C9H8ClNO3 (P-1): calculated and measured properties

### Volume
| source | value | notes |
|---|---|---|
| experiment | 10.76 Å³/atom | 120 K, diffraction |
| PET-MAD-S 1.6+D3(BJ) (machine-learned potential) | 10.56 Å³/atom | calculated |
| r²SCAN+D3(BJ) | 10.44 Å³/atom | calculated |
| r²SCAN+rVV10 | 10.28 Å³/atom | calculated |
| rVV10 | 10.43 Å³/atom | calculated |
| HSE06+D3 | 10.71 Å³/atom | calculated |